DFT results

platinum tin oxide PtSnO4 (P2/m)
functional: r2SCAN
formation energy from the elements: -1.22 eV atom⁻¹

intermetallic CaFe2Co2 (I4/mmm)
functional: r2SCAN
formation energy from the elements: 0.19 eV atom⁻¹

lanthanum tantalum oxide LaTa3O9 (Pnma)
functional: HSE06
theoretical direct band gap: 4.34 eV
theoretical energy gap including spin-orbit interaction: 4.31 eV
observed: LaTa3O9 (perovskite): band gap = 3.87 eV

CuBF5 (P2_1/c)
functional: HSE06, on the structure from r2SCAN+U+rVV10
electronic dielectric constant: 2.00

2H-molybdenum diselenide
functional: optB86b-vdW
mean atomic volume: 20.5 Å^3/atom

Si2OS3 (P-31m)
functional: r2SCAN+rVV10
maximum zone-center phonon frequency without the nonanalytic correction: 1164 cm-1
Raman shift of the strongest line from 120 to 400 cm⁻¹: 304 cm-1
Raman scattering efficiency of the strongest peak in the 120–400 cm⁻¹ range: 599.1 10⁻⁹ per cm and steradian
integrated intensity of the strongest Raman peak between 120 and 400 cm⁻¹ relative to the whole spectrum: 53 %
total Raman scattering efficiency in the 120–400 cm⁻¹ range (excluding LO modes): 967.4 10⁻⁹ per cm and steradian

Be4Te3Se (P-43m)
functional: r2SCAN
bulk modulus B_0: 63 GPa

NaGeTaO5 (C2/c), (22-1) surface
functional: r2SCAN+rVV10
surface formation energy: 1.37 J/m²

RbBaYWO6 (P4/nmm)
functional: perturbation theory (r2SCAN)
high-frequency dielectric constant used as input to AMSET: 4.3

CsKS (F-43m)
functional: r2SCAN+rVV10
bulk modulus B_0: 22 GPa

chalcopyrite BeSiP2, temperature: 300
functional: r2SCAN
largest eigenvalue of κ_lat (r2SCAN, phonon BTE, T = 300 K): 131.80 W/m-K
mean κ_lat at 300 K with no phonon–isotope scattering (r2SCAN phonon BTE): 128.84 W/m-K
fractional four-phonon contribution to the inverse lifetime of heat-carrying phonons at 300 K from Boltzmann transport theory at the r2SCAN level: 5.1 %
cutoff MFP giving half of the total lattice thermal conductivity at 300 K by the BTE with the r2SCAN meta-GGA: 641.4 nm
lattice contribution to the thermal conductivity along a at 300 K (Boltzmann transport, r2SCAN functional): 123.91 W/m-K
r2SCAN lattice thermal conductivity κ_L in the b direction at 300 K from the phonon Boltzmann equation: 123.91 W/m-K

actinium chromium oxide Ac2CrO6 (C2/c)
functional: r2SCAN+U
magnetic moment: 0.00 μB per atom

magnesium mercury sulfide MgHg3S4 (I-42m), temperature: 900, bands: hse06, carriers: electrons, doping: 19
functional: strained cells' levels (r2SCAN, without spin-orbit coupling)
electron deformation potential: 3.9 eV

actinium beryllium silicide AcBeSi (P6_3/mmc), (20-23) facet
functional: r2SCAN
surface formation energy: 1.13 J/m²

niobium beryllium silicide NbBeSi (P6_3/mmc), spin-orbit: if heavy
functional: isotropic Eliashberg theory in r2SCAN
T_c (isotropic Migdal–Eliashberg): 0.4 K

YMgCN3 (R3m)
functional: r2SCAN, of the electrons alone, at long wavelengths
birefringence magnitude: 0.235
real part of the refractive index: 2.139

NiRhIn2 (P4/mmm)
functional: r2SCAN+rVV10
theoretical bandgap energy: 0.00 eV

GaInZnGeAs4(110) slab (I-4)
functional: r2SCAN
surface formation energy: 0.67 J/m²

Al3AuPt2Ti3Li2 (Imm2)
functional: B3LYP
remark: without LO-TO splitting
highest optical phonon frequency at Γ: 439 cm-1

calcium cadmium oxide CaCdO2 (Fd-3m)
functional: HSE06
theoretical direct band gap: 3.93 eV
observed: Cd0.5Ca0.5O (alloy, Fm-3m): optical gap = 2.83 eV

scandium arsenate (I4_1/amd), temperature: 300
functional: Boltzmann equation in PET-MAD, on a structure that the potential relaxed and DFT didn't
proportion of lattice thermal conductivity due to interband phonon tunnelling at 300 K (Boltzmann transport, machine-learned interatomic potential): 4.66 %
fraction of the scattering of heat-carrying phonons arising from four-phonon (4ph) processes at 300 K in a Boltzmann transport calculation with a machine learning interatomic potential (MLIP): 6.4 %
thermal-conductivity-weighted median phonon mean free path at 300 K from the BTE with a machine-learning interatomic potential: 26.7 nm
lattice thermal conductivity κ_a at 300 K (Boltzmann transport, ML potential): 9.35 W/m-K
MLIP-based phonon thermal conductivity in the b direction at 300 K from Boltzmann transport theory: 9.35 W/m-K
lattice thermal conductivity κ_L in the c direction at 300 K from the phonon BTE with a machine learning interatomic potential: 13.49 W/m-K

CuRhO2 (Pmna)
functional: r2SCAN+U
formation energy from the elements: -0.67 eV atom⁻¹

Al2MgSi3O10 (P-1)
functional: r2SCAN
bulk modulus B_0: 181 GPa

Ta2CN (P4/mmm)
functional: G₀W₀@r2SCAN
hot-electron lifetime at 2 eV (G0W0): 8.6 fs
G0W0 electron inelastic mean free path at 2 eV: 5.6 nm
G0W0 electron inelastic mean free path at 5 eV: 1.8 nm
hot-hole lifetime at 2 eV (G0W0): 8.6 fs
inelastic scattering length of holes at 2 eV in the G0W0 approximation: 7.5 nm

Mg2Si2C2O3 (P-3m1)
functional: r2SCAN
calculated density: 3.35 g/cm3
decomposition energy ΔE_d (compound minus competing phases): 82 meV/atom
energy of cohesion: 5.93 eV atom⁻¹

CaCuPt2O6 (Cmmm)
functional: r2SCAN
G: 61 GPa
Young's modulus E: 166 GPa

Al6C5 (R-3c)
functional: HSE06
magnetic moment: 0.00 μB per atom

potassium perrhenate (I4_1/amd)
functional: r2SCAN
formation energy from the elements: -2.02 eV atom⁻¹
observed: KReO4 (I41/a): formation enthalpy = -1105 kJ/mol

PdPtS2 (P42/m)
functional: r2SCAN
calculated density: 8.79 g/cm3
decomposition energy ΔE_d (compound minus competing phases): 15 meV/atom
energy of cohesion: 4.41 eV atom⁻¹

rubidium barium oxide Rb2Ba2O (P6_3/mmc), wavelength: 633, thickness: 10
functional: r2SCAN, from the optical spectrum
intraband plasma frequency: 1.79 eV

SiO2 (I-42d)
functional: r2SCAN
mean atomic volume: 14.9 Å^3/atom
observed: SiO2 (P3221): volume = 12.54 Å³/atom (diffraction)

Na4Li8Sn3P (Pm-3m)
functional: r2SCAN
difference in reflectivity between polarization directions at a wavelength of 633 nm: 0 points
avg. imaginary dielectric constant from band-to-band transitions (800–2500 nm): 14.6
volume-normalized absorption cross-section of a small spherical particle in water, averaged over λ = 700–1350 nm: 24.6 μm² per μm³
volume-normalized absorption cross-section of a small spherical particle in water, averaged over λ = 400–700 nm: 9.2 μm² per μm³